formula, space group, system, measured, theory, remark, result
MgO3Si post-perovskite, Cmcm, -, MgO3Si (Pbca): volume 10.41 Å³/atom (diffraction), r2SCAN, -, V/N 8.1 A^3/atom
CuMo8, I4/mmm, -, -, EAM (force field), -, V/N 15.4 A^3/atom
Ag4SrZn, P-6m2, "(0001) plane strained biaxially by +3%, remaining dimensions unchanged", -, PBEsol, -, average DOS within approximately ±0.2 eV of the Fermi level 0.446 states/eV per atom; E(ε) − E(0) 16.55 meV per atom; average of the two in-plane principal stresses (tension taken as positive) 3.984 GPa
AgBiCsRb, P21/m, -, -, TASK, -, hole eff. mass (directional harmonic avg.) 2.951 m_0
Al8PAs5Sb2, R3m, -1% biaxial strain in the (11-20) plane, -, r2SCAN, -, CBM effective mass 0.36 m_0
Rb2MoOCl5, I4mm, -, -, PBEsol, -, heat of formation -1.63 eV atom⁻¹
Ir2O8RuW, Cmm2, -, -, r2SCAN, -, longest Ru–X distance (X = first-shell neighbor) 2.032 Å
MgTi3Ru4, R-3m, +1% biaxial strain in the (0001) plane, -, PBEsol, -, average DOS within approximately ±0.2 eV of the Fermi level 0.648 states/eV per atom; E(ε) − E(0) 2.602 meV per atom; average of the two in-plane principal stresses (tension taken as positive) 3.042 GPa
C22H2F10O2Se3, P-1, -, -, rVV10, without LO-TO splitting, top zone-centre optical mode 3129 cm-1
ordered Ti0.5Zr0.5N, C2/m, -0.8% [010] uniaxial strain, -, PBEsol, -, "average DOS within approximately ±0.4 eV of the Fermi level 0.382 states/eV per atom; E(ε) − E(0) 0.852 meV per atom; uniaxial stress (+ tensile, − compressive) -3.136 GPa"
CoFeMn, Pnma, +1% [010] uniaxial strain, -, HSE06, -, computed band gap E_g 0.00 eV
Br2H2Si, C2/c, at 2 GPa, -, HISS, -, computed band gap E_g 6.54 eV
FeMn2Ni2Pt, P4mm, -, -, MACE-MPA-0 (machine-learned potential), without LO-TO splitting, top zone-centre optical mode 248 cm-1
L21 InMnPd2, -, +1% equibiaxial strain in (001), -, HSE06, -, net magnetic moment μ 1.17 Bohr magnetons per atom
Fe5Pt3, I-4m2, at 3 GPa, -, MEAM (force field), -, V/N 12.8 A^3/atom
CaHg4O8Sr3, Pm, -, -, SG4, -, hole eff. mass (directional harmonic avg.) 0.572 m_0
Sr3GeH2, Cmcm, -, -, PBEsol, -, V/N 24.6 A^3/atom
CuF4Na2, P21/c, +2.4% equibiaxial strain in (010), -, PBEsol, -, net magnetic moment μ 0.14 Bohr magnetons per atom
CoGaHfRh, F-43m, "+1.2% shear, axes [110] and [001]", -, PBEsol, -, average DOS within approximately ±0.2 eV of the Fermi level 0.513 states/eV per atom; mean Fermi velocity ⟨v_F⟩ 3.572 10⁵ m/s; electron spin polarization in an energy window around E_F 29.16 %; maximum spin magnetic moment on a single atom 0.714 Bohr magnetons; E(ε) − E(0) 0.560 meV per atom; τ_shear 1.043 GPa
CoNbPtRu, Pmmm, -, -, LDA, -, computed band gap E_g 0.00 eV
As4Bi5S, Immm, -, -, r2SCAN, -, average DOS within approximately ±0.2 eV of the Fermi level 0.467 states/eV per atom
ordered Hf0.5Zr0.5Si, P4/mmm, +1% [100] uniaxial strain, -, SCAN, -, "average DOS within approximately ±0.2 eV of the Fermi level 0.216 states/eV per atom; mean Fermi velocity ⟨v_F⟩ 4.104 10⁵ m/s; E(ε) − E(0) 0.570 meV per atom; uniaxial stress (+ tensile, − compressive) 0.840 GPa"
Ge2SnSSe2, C2, -, -, LAK, -, computed band gap E_g 0.20 eV
AlGaH2Sn2Sr2, P3m1, fixed Ba2AlGaSn2H2 cell, -, r2SCAN, -, mean NN distance 2.223 Å; average Sr-site bond length (3 nearest neighbors) 2.688 Å